Relaxed structures from a DFT study of Cd on Hf's site in HfZrO4 (Cmmm)

They can include metastable forms and reference structures, such as a clean host or a free molecule. Learned potentials proposed many of the starting structures, and made any amorphous part.

A periodic cell (CdHf11O48Zr12, charge -2), relaxed in r2SCAN with forces of up to 0.16 eV/Å left:
72
Lattice="6.855 -6.8707 0 -6.855 -6.8707 0 0 0 -9.7154" pbc="T T T"
Zr -0.002 -10.315 -8.094
O -3.426 -8.991 -8.094
O 3.428 -8.99 -8.095
O -0.007 -8.182 -8.093
Zr -3.449 -6.874 -8.113
Zr 3.43 -6.873 -8.109
O -0.002 -5.559 -8.093
O -3.435 -4.754 -8.097
O 3.423 -4.753 -8.096
Zr -0.003 -3.42 -8.092
O 0.019 -12.31 -7.91
O -0.008 -1.428 -7.91
Hf 3.423 -10.31 -6.476
O -1.362 -10.248 -6.462
O 1.357 -10.239 -6.461
O -4.76 -6.878 -6.475
O -2.081 -6.871 -6.466
Hf -0.007 -6.87 -6.48
O 2.072 -6.872 -6.465
O 4.754 -6.867 -6.476
Hf 6.853 -6.87 -6.491
O -1.363 -3.5 -6.462
O 1.356 -3.494 -6.462
Hf 3.425 -3.439 -6.475
O -0.001 -12.399 -4.859
Zr -0.003 -10.312 -4.859
O -3.462 -8.985 -4.858
O 3.461 -8.986 -4.858
O -0.006 -8.188 -4.859
Zr -3.422 -6.874 -4.86
Zr 3.418 -6.874 -4.859
O -0.003 -5.554 -4.859
O -3.467 -4.76 -4.86
O 3.457 -4.76 -4.859
Zr -0.004 -3.431 -4.858
O -0.005 -1.344 -4.859
O -1.362 -10.248 -3.256
O 1.356 -10.243 -3.255
O -2.078 -6.872 -3.254
O 2.073 -6.872 -3.252
O -1.364 -3.501 -3.256
O 1.356 -3.496 -3.255
O -4.761 -6.875 -3.243
Hf -0.002 -6.871 -3.239
O 4.755 -6.869 -3.244
Hf -3.432 -3.441 -3.243
Hf 3.424 -3.438 -3.242
Hf -0.002 -0.002 -3.228
O 0 -12.313 -1.81
O -0.009 -1.429 -1.809
Zr -0.004 -10.319 -1.626
O -3.428 -8.992 -1.624
O 3.428 -8.991 -1.624
O -0.008 -8.182 -1.626
Zr -3.439 -6.875 -1.609
Zr 3.434 -6.874 -1.609
O -0.003 -5.559 -1.626
O -3.438 -4.756 -1.62
O 3.424 -4.754 -1.622
Zr -0.004 -3.421 -1.625
Cd -0.007 -13.729 -0.002
O -1.354 -10.304 -0.001
O 1.348 -10.292 -0.002
Hf 3.425 -10.306 -0.001
O -4.672 -6.895 -0.004
O -2.066 -6.866 -0.002
Hf -0.006 -6.869 -0.001
O 2.054 -6.874 -0.003
O 4.659 -6.87 0
O -1.355 -3.445 -0.002
O 1.348 -3.442 -0.002
Hf 3.423 -3.438 -0.002

A periodic cell (CdHf11O48Zr12), relaxed in r2SCAN with forces of up to 0.33 eV/Å left:
72
Lattice="6.855 -6.8707 0 -6.855 -6.8707 0 0 0 -9.7154" pbc="T T T"
O -1.334 -10.34 -9.684
Hf 3.449 -10.282 -9.706
O -2.208 -6.874 -9.711
O 4.605 -6.815 -9.701
O -5.278 -6.219 -8.897
O 0.5 -12.44 -8.081
Zr 0.066 -10.233 -8.112
O 3.41 -8.954 -8.093
O -3.467 -8.933 -8.122
O -0.014 -8.198 -8.101
Zr 3.352 -6.843 -8.122
O -0.052 -5.592 -8.116
O -3.308 -4.698 -8.066
O 3.38 -4.729 -8.102
Zr 0.003 -3.47 -8.09
Zr -3.421 -6.809 -8.021
O -0.052 -1.453 -7.929
O -1.327 -10.392 -6.554
Hf -3.432 -10.287 -6.491
Hf 3.451 -10.266 -6.466
O 1.365 -10.243 -6.461
Hf 0.01 -6.855 -6.467
O -2.104 -6.836 -6.47
O 4.777 -6.798 -6.536
O 1.36 -3.506 -6.466
Hf -0.014 -0.116 -6.454
O -4.777 -6.926 -6.414
O 2.063 -6.865 -6.441
O -1.341 -3.489 -6.447
O 0.01 -12.431 -4.899
Zr -0.006 -10.346 -4.869
O -3.411 -8.969 -4.868
O -0.045 -8.219 -4.897
Zr -3.478 -6.844 -4.887
Zr 3.483 -6.839 -4.876
O -0.005 -5.59 -4.854
O -3.462 -4.742 -4.861
O 3.462 -4.735 -4.869
O 0.007 -1.362 -4.872
O 3.49 -8.953 -4.841
Zr -0.004 -3.479 -4.848
Hf -3.426 -10.291 -3.253
O -1.354 -10.286 -3.251
O 1.347 -10.264 -3.265
O -2.038 -6.874 -3.303
Hf 0.081 -6.949 -3.261
O 2.097 -6.878 -3.281
O -1.362 -3.536 -3.255
O 1.37 -3.548 -3.271
Hf 0.01 -13.712 -3.234
Hf 3.429 -10.283 -3.241
O -4.728 -6.847 -3.22
O 4.775 -6.842 -3.236
O 0.06 -1.501 -1.931
Zr -3.247 -6.843 -1.785
O 0.024 -12.383 -1.745
O -0.06 -5.614 -1.652
Zr 0.001 -10.389 -1.624
O 3.451 -8.972 -1.627
O -3.48 -8.924 -1.599
O -0.066 -8.214 -1.627
Zr 3.423 -6.847 -1.62
O -3.457 -4.773 -1.597
O 3.427 -4.727 -1.63
Zr 0.021 -3.498 -1.639
Cd -0.165 -0.359 -0.127
Hf -3.419 -10.298 -0.002
O 1.368 -10.257 -0.018
Hf -0.048 -6.892 -0.029
O 1.993 -6.863 -0.033
O 1.348 -3.457 -0.005
O -1.333 -3.416 -0.027

A periodic cell (CdHf11O48Zr12, charge +2), relaxed in r2SCAN with forces of up to 0.74 eV/Å left:
72
Lattice="6.855 -6.8707 0 -6.855 -6.8707 0 0 0 -9.7154" pbc="T T T"
O -1.364 -10.369 -9.698
O -2.178 -6.867 -9.696
O -5.271 -5.914 -8.819
Zr -0.031 -10.118 -8.133
O -3.471 -8.965 -8.134
O 3.4 -8.986 -8.094
O -0.052 -8.138 -8.1
Zr 3.39 -6.86 -8.13
O -0.027 -5.557 -8.113
O -3.387 -4.769 -8.099
O 3.373 -4.752 -8.105
Zr -0.006 -3.441 -8.106
O 0.584 -12.337 -7.965
Zr -3.311 -6.911 -7.969
O 0.037 -1.383 -8.002
O -1.359 -10.377 -6.543
O 1.336 -10.286 -6.515
Hf 3.416 -10.269 -6.463
O 2.097 -6.866 -6.454
Hf 0.061 -6.822 -6.463
O 4.819 -6.834 -6.534
O -1.372 -3.469 -6.487
O 1.33 -3.496 -6.471
Hf 3.387 -3.454 -6.482
O -4.745 -6.966 -6.448
O -2.069 -6.853 -6.443
Hf 0.014 -0.173 -6.395
O 0.053 -12.454 -4.904
Zr -0.052 -10.358 -4.87
O -3.431 -8.987 -4.875
O 3.449 -8.978 -4.861
O 0.008 -8.236 -4.924
Zr -3.499 -6.871 -4.862
Zr 3.5 -6.851 -4.872
O -3.485 -4.764 -4.88
O 3.446 -4.754 -4.865
O 0.007 -5.59 -4.844
Zr -0.023 -3.506 -4.847
O 0.028 -1.38 -4.84
O -1.37 -10.302 -3.256
O 1.32 -10.283 -3.271
Hf 3.401 -10.319 -3.252
Hf 0.096 -6.969 -3.268
O -2.02 -6.898 -3.331
O 2.113 -6.902 -3.286
O -1.391 -3.537 -3.269
O 1.339 -3.532 -3.269
Hf 3.397 -3.423 -3.254
Hf -6.821 -6.851 -3.212
O -4.706 -6.865 -3.188
O 4.802 -6.848 -3.241
O 0.049 -1.48 -1.88
Zr -3.179 -6.868 -1.777
O 0.062 -12.388 -1.708
O -0.062 -5.608 -1.674
Zr -0.031 -3.48 -1.651
Zr -0.014 -10.361 -1.625
O 3.433 -8.992 -1.649
O -3.474 -8.937 -1.594
O -0.082 -8.205 -1.619
Zr 3.442 -6.859 -1.632
O -3.481 -4.795 -1.595
O 3.407 -4.745 -1.645
Cd -0.101 -0.235 -0.114
Hf 3.402 -10.263 -0.033
O 1.325 -10.207 -0.006
O 2.023 -6.881 -0.031
Hf -0.007 -6.833 -0.039
O 4.638 -6.838 0
O 1.319 -3.467 -0.024
Hf 3.394 -3.466 -0.018
O -1.373 -3.429 -0.008

A periodic cell (CdHf11O48Zr12, charge -1, atomic moments summing to 0.9 μB), relaxed in r2SCAN with forces of up to 0.13 eV/Å left:
72
Lattice="6.855 -6.8707 0 -6.855 -6.8707 0 0 0 -9.7154" pbc="T T T"
O -4.667 -6.873 -9.711
Zr 0.003 -10.31 -8.098
O -3.426 -8.992 -8.093
O 3.421 -8.989 -8.095
O -0.004 -8.185 -8.092
Zr -3.435 -6.872 -8.11
Zr 3.436 -6.872 -8.113
O -0.002 -5.558 -8.092
O -3.429 -4.751 -8.094
O 3.419 -4.755 -8.096
Zr 0.003 -3.433 -8.097
O -0.025 -12.323 -7.926
O -0.029 -1.421 -7.926
O -1.359 -10.266 -6.469
O 1.354 -10.251 -6.463
Hf 3.419 -10.304 -6.479
O -4.766 -6.873 -6.478
O -2.075 -6.871 -6.465
Hf -0.001 -6.872 -6.478
O 2.072 -6.873 -6.464
O 4.757 -6.87 -6.471
Hf 6.85 -6.871 -6.486
O -1.36 -3.479 -6.469
O 1.354 -3.49 -6.464
Hf 3.42 -3.44 -6.479
O -0.003 -12.401 -4.859
Zr -0.004 -10.316 -4.859
O -3.458 -8.985 -4.862
O 3.453 -8.985 -4.857
O -0.005 -8.193 -4.859
Zr -3.422 -6.872 -4.862
Zr 3.416 -6.872 -4.856
O -0.003 -5.55 -4.859
O -3.459 -4.759 -4.862
O 3.451 -4.759 -4.856
Zr -0.004 -3.428 -4.859
O -0.004 -1.342 -4.859
O -1.362 -10.253 -3.255
O 1.352 -10.265 -3.251
O -2.078 -6.871 -3.254
O 2.069 -6.872 -3.254
O -1.362 -3.493 -3.255
O 1.352 -3.478 -3.251
Hf -3.427 -10.304 -3.239
O -4.764 -6.873 -3.247
Hf -0.005 -6.872 -3.24
O 4.759 -6.871 -3.24
Hf -3.427 -3.44 -3.24
Hf -0.002 -0.001 -3.233
O 0.021 -12.323 -1.793
O 0.018 -1.421 -1.793
Zr -0.01 -10.31 -1.621
O -3.427 -8.989 -1.623
O 3.421 -8.992 -1.626
O -0.004 -8.185 -1.626
Zr -3.443 -6.872 -1.606
Zr 3.429 -6.872 -1.608
O -0.002 -5.558 -1.627
O -3.429 -4.755 -1.623
O 3.419 -4.752 -1.625
Zr -0.011 -3.433 -1.621
O -1.354 -10.301 -0.003
O 1.347 -10.299 -0.001
Hf 3.424 -10.307 -0.002
O -2.061 -6.871 -0.003
Hf -0.004 -6.871 -0.002
O 2.054 -6.872 0.001
O 4.661 -6.871 -0.007
Cd 6.851 -6.872 -0.002
O -1.354 -3.445 -0.003
O 1.346 -3.442 0
Hf 3.424 -3.436 -0.002

A periodic cell (CdHf11O48Zr12, charge +1, atomic moments summing to 0.9 μB), relaxed in r2SCAN with forces of up to 0.44 eV/Å left:
72
Lattice="6.855 -6.8707 0 -6.855 -6.8707 0 0 0 -9.7154" pbc="T T T"
O -1.352 -10.363 -9.693
O -2.194 -6.874 -9.704
O 4.597 -6.825 -9.714
O -5.285 -5.983 -8.877
O 0.545 -12.401 -8.066
Zr 0.002 -10.127 -8.131
O -3.473 -8.951 -8.132
O 3.407 -8.977 -8.098
O -0.052 -8.148 -8.103
Zr 3.371 -6.857 -8.124
O -0.047 -5.572 -8.109
O -3.363 -4.762 -8.099
O 3.369 -4.746 -8.105
Zr -0.005 -3.454 -8.103
Zr -3.31 -6.882 -7.969
O 0.04 -1.411 -7.97
O -1.346 -10.385 -6.556
O 1.342 -10.286 -6.512
Hf 3.423 -10.28 -6.473
Hf 0.05 -6.833 -6.454
O 4.81 -6.824 -6.539
O -1.36 -3.482 -6.475
O 1.341 -3.51 -6.467
Hf 3.401 -3.45 -6.485
O -4.748 -6.949 -6.444
O -2.075 -6.862 -6.437
O 2.085 -6.871 -6.447
Hf 0.005 -0.176 -6.402
O 0.042 -12.457 -4.904
Zr -0.025 -10.359 -4.882
O -3.43 -8.984 -4.875
O 3.472 -8.978 -4.861
O -0.014 -8.232 -4.912
Zr -3.507 -6.863 -4.858
Zr 3.498 -6.857 -4.873
O -3.478 -4.761 -4.872
O 3.46 -4.753 -4.87
Zr -0.022 -3.508 -4.851
O -0.005 -5.597 -4.842
O 0.012 -1.38 -4.844
O -1.359 -10.304 -3.262
O 1.329 -10.273 -3.272
Hf 3.408 -10.307 -3.25
Hf 0.081 -6.977 -3.261
O -2.037 -6.895 -3.313
O 2.099 -6.896 -3.289
O 1.352 -3.552 -3.277
O -1.378 -3.537 -3.26
Hf 3.412 -3.427 -3.256
Hf 0.019 -13.713 -3.211
O -4.721 -6.862 -3.198
O 4.785 -6.854 -3.234
O 0.068 -1.485 -1.896
Zr -3.211 -6.864 -1.78
O 0.041 -12.397 -1.71
O -0.071 -5.611 -1.668
Zr -0.005 -10.384 -1.632
O 3.435 -8.989 -1.64
O -3.483 -8.937 -1.596
O -0.085 -8.212 -1.615
Zr 3.416 -6.856 -1.628
O -3.477 -4.793 -1.595
O 3.416 -4.74 -1.642
Zr -0.001 -3.487 -1.647
Cd -0.17 -0.306 -0.117
Hf 3.428 -10.274 -0.018
O 1.341 -10.223 -0.011
O 2 -6.871 -0.028
Hf -0.026 -6.841 -0.043
O 1.333 -3.473 -0.018
Hf 3.41 -3.457 -0.014
O -1.352 -3.412 -0.022

A periodic cell (CdHf23O96Zr24, charge -2), relaxed in r2SCAN with forces of up to 0.11 eV/Å left:
144
Lattice="-13.71 0 0 -6.855 -6.8707 9.7154 -6.855 6.8707 9.7154" pbc="T T T"
Hf -6.856 0.001 -0.001
O -4.798 0 -0.001
Zr -10.298 0.001 1.605
Zr -3.416 0 1.604
O -15.805 0.002 3.247
Hf -13.71 0.001 3.224
O -11.616 -0.001 3.248
O -8.928 0.001 3.248
Hf -6.856 0 3.243
O -4.782 0 3.249
Zr -10.278 0 4.843
Zr -3.431 0.001 4.844
Zr -6.855 -3.434 4.862
O -17.122 -2.112 4.851
O -10.297 -2.113 4.851
O -13.711 -1.333 4.893
O -6.855 -1.319 4.852
O -13.71 1.335 4.893
O -6.855 1.32 4.852
O -17.123 2.113 4.851
O -10.298 2.113 4.851
Zr -6.855 3.436 4.862
Hf -17.14 -3.429 6.476
O -15.056 -3.439 6.481
O -12.364 -3.439 6.481
Hf -10.28 -3.429 6.476
O -8.213 -3.379 6.458
O -5.497 -3.379 6.457
O -15.796 0.001 6.482
Hf -13.71 0.001 6.469
O -11.624 0 6.482
O -8.94 0.001 6.478
Hf -6.855 0.001 6.488
O -4.77 0.001 6.478
Hf -17.14 3.429 6.476
O -15.056 3.44 6.481
O -12.364 3.441 6.481
Hf -10.28 3.429 6.476
O -8.213 3.38 6.457
O -5.497 3.381 6.458
O -6.853 -5.446 7.898
O -6.857 5.448 7.899
O -13.71 -5.544 8.095
O -17.135 -4.75 8.088
O -10.286 -4.75 8.088
Zr -6.855 -3.456 8.091
Zr -13.71 -3.438 8.096
O -17.132 -2.11 8.102
O -10.288 -2.11 8.102
O -13.71 -1.323 8.102
O -6.855 -1.312 8.094
Zr -17.14 0.001 8.096
Zr -10.28 0 8.096
O -13.71 1.324 8.102
O -6.855 1.314 8.094
O -17.133 2.111 8.102
O -10.288 2.111 8.102
Zr -13.71 3.439 8.096
Zr -6.855 3.459 8.091
O -17.133 4.751 8.087
O -10.286 4.751 8.088
O -13.711 5.545 8.095
O -15.768 -6.869 9.716
O -9.051 -6.869 9.715
Cd -6.856 -6.865 9.715
O -19.216 -3.435 9.714
Hf -17.142 -3.444 9.715
O -15.057 -3.439 9.715
O -12.363 -3.439 9.715
Hf -10.278 -3.445 9.715
O -8.204 -3.438 9.715
O -18.481 0.001 9.715
O -15.79 0 9.715
Hf -13.71 0.001 9.715
O -11.63 0 9.715
O -8.939 0.001 9.715
Hf -6.855 0.002 9.715
O -19.216 3.439 9.715
Hf -17.142 3.446 9.715
O -15.057 3.44 9.715
O -12.363 3.44 9.715
Hf -10.278 3.445 9.715
O -8.204 3.437 9.715
O -18.37 6.867 9.714
O -13.709 -5.544 11.334
O -17.136 -4.75 11.342
O -10.287 -4.75 11.342
Zr -20.565 -3.456 11.338
Zr -13.71 -3.438 11.334
O -17.132 -2.11 11.328
O -10.287 -2.11 11.328
O -20.565 -1.312 11.335
O -13.71 -1.323 11.328
Zr -17.14 0.001 11.334
Zr -10.28 0 11.334
O -20.565 1.314 11.336
O -13.71 1.324 11.328
O -17.132 2.111 11.327
O -10.288 2.111 11.328
Zr -13.71 3.439 11.334
Zr -20.565 3.46 11.338
O -17.133 4.751 11.342
O -10.286 4.751 11.342
O -13.71 5.545 11.334
O -20.559 -5.445 11.532
O -20.567 5.448 11.53
O -15.056 -3.439 12.948
O -12.364 -3.439 12.949
Hf -20.565 0.001 12.942
O -15.795 0.001 12.948
O -11.624 0.001 12.948
O -15.056 3.44 12.949
O -12.364 3.44 12.949
O -21.923 -3.38 12.972
O -19.207 -3.377 12.973
Hf -17.14 -3.429 12.954
Hf -10.28 -3.429 12.954
O -22.65 0 12.952
O -18.48 0.001 12.952
Hf -13.71 0.001 12.961
O -21.923 3.381 12.972
O -19.207 3.381 12.972
Hf -17.14 3.43 12.954
Hf -10.28 3.429 12.954
O -13.71 -1.334 14.537
O -13.71 1.335 14.537
Zr -20.565 -3.434 14.568
O -17.123 -2.112 14.579
O -10.297 -2.113 14.579
O -20.565 -1.319 14.577
Zr -23.989 0 14.586
Zr -17.141 0.001 14.586
O -20.565 1.32 14.578
O -17.123 2.114 14.579
O -10.297 2.113 14.579
Zr -20.565 3.436 14.568
O -22.638 0.001 16.181
Hf -20.565 0.001 16.187
O -18.492 0 16.181
O -15.805 0.002 16.182
Hf -13.71 0.001 16.206
O -11.615 0 16.182
Zr -24.005 0.001 17.825
Zr -17.124 0 17.825

A periodic cell (CdHf23O96Zr24), relaxed in r2SCAN with forces of up to 0.11 eV/Å left:
144
Lattice="-13.71 0 0 -6.855 -6.8707 9.7154 -6.855 6.8707 9.7154" pbc="T T T"
O -9.088 -0.006 0.01
Zr -3.488 -0.012 1.605
Zr -10.279 0.05 1.745
O -15.777 0.058 3.204
Hf -13.7 -0.125 3.293
O -8.95 0.017 3.276
Hf -6.848 -0.007 3.254
O -4.791 -0.016 3.272
O -11.616 -0.065 3.364
O -17.102 -2.121 4.85
O -6.875 -1.345 4.843
Zr -17.108 -0.004 4.847
O -10.273 -2.116 4.873
O -13.723 -1.365 4.903
Zr -10.274 0.005 4.92
O -13.703 1.294 4.886
O -6.865 1.292 4.857
O -17.107 2.104 4.863
O -10.292 2.118 4.857
Zr -13.702 3.387 4.855
Zr -6.843 3.419 4.862
O -5.484 3.325 6.446
O -15.061 -3.474 6.489
O -12.361 -3.47 6.48
Hf -17.146 -3.426 6.474
Hf -10.271 -3.441 6.478
O -8.201 -3.443 6.471
O -5.5 -3.413 6.453
Hf -6.837 -0.053 6.477
O -15.784 -0.006 6.483
Hf -13.707 -0.006 6.504
O -11.627 -0.011 6.512
O -8.92 -0.015 6.516
O -4.754 -0.019 6.463
O -8.205 3.345 6.455
Hf -17.144 3.424 6.47
O -15.058 3.433 6.479
O -12.366 3.43 6.481
Hf -10.268 3.423 6.486
O -6.786 5.37 7.794
O -6.809 -5.533 7.956
O -13.781 -5.581 8.086
O -17.164 -4.786 8.108
O -10.292 -4.766 8.089
Zr -13.696 -3.454 8.098
Zr -6.844 -3.537 8.095
O -17.113 -2.122 8.1
O -10.267 -2.129 8.111
O -6.844 -1.36 8.094
O -13.711 -1.343 8.103
Zr -17.132 -0.004 8.092
Zr -10.272 -0.015 8.112
O -13.715 1.313 8.108
O -6.832 1.265 8.089
O -17.127 2.123 8.103
O -10.283 2.101 8.111
Zr -13.713 3.42 8.097
Zr -6.846 3.373 8.079
O -17.196 4.801 8.106
O -10.282 4.751 8.093
O -13.781 5.537 8.097
Cd -7.007 6.508 9.605
O -9.104 -6.848 9.733
O -12.351 -3.466 9.714
Hf -10.261 -3.464 9.717
O -19.187 -3.419 9.709
Hf -17.112 -3.438 9.735
O -15.04 -3.445 9.709
O -18.475 -0.005 9.709
O -15.792 -0.001 9.715
Hf -13.713 -0.018 9.722
O -11.626 -0.018 9.719
O -8.918 -0.024 9.712
Hf -6.836 -0.037 9.684
O -19.227 3.428 9.718
Hf -17.148 3.449 9.721
O -15.068 3.448 9.713
O -12.369 3.445 9.714
Hf -10.281 3.437 9.717
O -8.198 3.444 9.702
Hf -13.773 6.857 9.724
O -11.723 6.853 9.704
O -8.171 -3.514 9.754
O -18.996 -6.227 10.565
O -13.758 -5.566 11.333
O -10.325 -4.774 11.335
Zr -13.694 -3.451 11.339
Zr -20.49 -3.376 11.323
O -17.138 -2.095 11.329
O -10.25 -2.132 11.334
O -20.537 -1.345 11.338
O -13.708 -1.344 11.32
Zr -17.145 0.016 11.329
Zr -10.258 -0.015 11.302
O -20.564 1.271 11.326
O -13.719 1.315 11.319
O -17.139 2.132 11.333
O -10.277 2.098 11.323
Zr -20.574 3.389 11.345
Zr -13.716 3.423 11.335
O -17.201 4.799 11.321
O -13.763 5.543 11.335
O -20.06 -5.581 11.384
O -17.014 -4.711 11.387
O -10.289 4.744 11.35
O -20.614 5.407 11.543
O -21.872 -3.56 12.899
O -12.343 -3.479 12.945
Hf -10.265 -3.467 12.944
O -22.643 -0.015 12.942
O -15.793 -0.007 12.941
Hf -13.726 -0.023 12.94
O -11.632 -0.012 12.902
O -15.07 3.44 12.941
O -12.368 3.431 12.946
O -19.19 -3.384 12.984
Hf -17.106 -3.396 12.976
O -15.031 -3.418 12.96
Hf -20.554 -0.006 12.959
O -18.478 -0.008 12.961
O -21.923 3.337 12.982
O -19.22 3.37 12.981
Hf -10.284 3.412 12.953
Hf -17.153 3.455 12.96
O -13.681 -1.347 14.522
Zr -10.34 -0.011 14.489
O -13.698 1.314 14.519
O -17.101 -2.1 14.606
O -10.271 -2.125 14.555
O -20.58 -1.354 14.563
Zr -17.106 0.008 14.575
O -20.556 1.285 14.582
O -17.125 2.114 14.565
O -10.304 2.095 14.578
Zr -20.575 3.381 14.583
Zr -13.72 3.417 14.57
O -22.615 -0.013 16.109
Hf -20.501 -0.044 16.18
O -18.486 -0.011 16.173
O -15.794 0.006 16.201
Hf -13.702 0.005 16.177
O -11.583 0.001 16.176
Zr -23.825 0.016 17.628
Zr -17.151 -0.002 17.825

A periodic cell (CdHf11O48Zr12), relaxed in HSE06:
72
Lattice="6.855 -6.8707 0 -6.855 -6.8707 0 0 0 -9.7154" pbc="T T T"
O -1.319 -10.347 -9.684
O -2.237 -6.871 -9.708
O 4.59 -6.819 -9.706
Hf -3.403 -3.414 -9.709
O -5.293 -6.217 -8.896
O 0.534 -12.444 -8.091
Zr 0.071 -10.229 -8.117
O -3.471 -8.926 -8.121
O 3.411 -8.949 -8.095
O -0.021 -8.207 -8.102
Zr 3.356 -6.845 -8.125
O -0.051 -5.587 -8.114
O -3.31 -4.708 -8.065
O 3.381 -4.737 -8.104
Zr 0.007 -3.468 -8.094
Zr -3.423 -6.807 -8.01
O -0.057 -1.462 -7.934
O -1.312 -10.392 -6.556
Hf -3.429 -10.286 -6.493
Hf 3.455 -10.266 -6.467
O 1.355 -10.24 -6.464
Hf 0.012 -6.858 -6.464
O -2.115 -6.839 -6.473
O 4.768 -6.802 -6.535
O -1.327 -3.491 -6.451
O 1.351 -3.508 -6.468
Hf -0.009 -0.119 -6.457
O -4.762 -6.931 -6.403
O 2.077 -6.866 -6.445
O 0.01 -12.426 -4.896
Zr -0.007 -10.35 -4.875
O -3.408 -8.964 -4.869
O -0.045 -8.227 -4.892
Zr -3.471 -6.848 -4.884
Zr 3.483 -6.839 -4.875
O -0.007 -5.585 -4.855
O -3.462 -4.75 -4.861
O 3.465 -4.744 -4.87
Zr -0.003 -3.48 -4.854
O 0.005 -1.37 -4.875
O 3.491 -8.945 -4.845
Hf -3.425 -10.293 -3.254
O -1.341 -10.29 -3.254
O 1.336 -10.263 -3.268
O -2.055 -6.871 -3.285
Hf 0.079 -6.947 -3.258
O 2.105 -6.877 -3.279
O -1.348 -3.527 -3.259
O 1.359 -3.542 -3.274
Hf 0.009 -13.718 -3.23
Hf 3.428 -10.281 -3.243
O -4.717 -6.854 -3.227
O 4.761 -6.846 -3.236
O 0.058 -1.492 -1.897
Zr -3.255 -6.843 -1.781
O 0.021 -12.376 -1.747
Zr 0.002 -10.394 -1.628
O 3.454 -8.966 -1.627
O -3.477 -8.921 -1.603
O -0.072 -8.217 -1.626
Zr 3.421 -6.848 -1.617
O -0.061 -5.604 -1.645
O -3.462 -4.778 -1.602
O 3.428 -4.735 -1.63
Zr 0.02 -3.484 -1.646
Cd -0.178 -0.339 -0.112
Hf -3.418 -10.294 -0.002
O 1.359 -10.249 -0.021
Hf -0.045 -6.888 -0.03
O 2.003 -6.867 -0.029
O 1.337 -3.456 -0.01
O -1.32 -3.421 -0.028

A periodic cell (CdHf11O48Zr12, charge -2), relaxed in HSE06 with forces of up to 0.20 eV/Å left:
72
Lattice="6.855 -6.8707 0 -6.855 -6.8707 0 0 0 -9.7154" pbc="T T T"
Zr -0.003 -10.331 -8.091
O -3.428 -8.985 -8.095
O 3.426 -8.985 -8.095
O -0.005 -8.193 -8.094
Zr -3.451 -6.874 -8.115
Zr 3.437 -6.873 -8.116
O -0.002 -5.55 -8.093
O -3.437 -4.76 -8.096
O 3.422 -4.76 -8.096
Zr -0.004 -3.409 -8.09
O 0.008 -12.313 -7.923
O -0.008 -1.43 -7.923
O -1.351 -10.251 -6.462
O 1.345 -10.244 -6.461
O -4.749 -6.876 -6.474
O -2.091 -6.871 -6.467
Hf -0.005 -6.87 -6.48
O 2.084 -6.874 -6.468
O 4.739 -6.868 -6.477
Hf 6.85 -6.871 -6.501
O -1.351 -3.498 -6.461
O 1.344 -3.494 -6.462
Hf -3.431 -3.438 -6.476
Hf 3.424 -3.438 -6.477
O -0.002 -12.396 -4.86
Zr -0.004 -10.317 -4.86
O -3.462 -8.979 -4.859
O 3.458 -8.978 -4.859
O -0.005 -8.196 -4.859
Zr -3.424 -6.875 -4.861
Zr 3.42 -6.873 -4.86
O -0.003 -5.546 -4.859
O -3.466 -4.767 -4.859
O 3.455 -4.767 -4.86
Zr -0.004 -3.425 -4.86
O -0.005 -1.346 -4.859
O -1.351 -10.25 -3.258
O 1.344 -10.246 -3.258
O -2.092 -6.871 -3.251
O 2.085 -6.873 -3.251
O -1.351 -3.498 -3.257
O 1.344 -3.494 -3.257
O -4.747 -6.873 -3.243
Hf -0.003 -6.871 -3.238
O 4.74 -6.869 -3.243
Hf -3.431 -3.437 -3.242
Hf 3.424 -3.438 -3.242
Hf -0.002 -0.001 -3.218
O 0 -12.312 -1.795
O -0.007 -1.429 -1.796
Zr -0.004 -10.33 -1.628
O -3.427 -8.985 -1.624
O 3.427 -8.985 -1.624
O -0.007 -8.193 -1.625
Zr -3.446 -6.873 -1.604
Zr 3.441 -6.873 -1.603
O -0.003 -5.549 -1.625
O -3.435 -4.76 -1.623
O 3.424 -4.76 -1.623
Zr -0.003 -3.409 -1.627
O -1.341 -10.304 -0.001
O 1.335 -10.296 -0.002
Hf 3.424 -10.306 -0.002
O -4.66 -6.883 -0.001
O -2.074 -6.867 -0.001
Hf -0.004 -6.869 -0.002
O 2.065 -6.874 -0.003
O 4.652 -6.87 -0.001
Cd 6.85 -6.865 -0.002
O -1.342 -3.445 -0.001
O 1.335 -3.44 -0.001
Hf 3.423 -3.437 -0.002
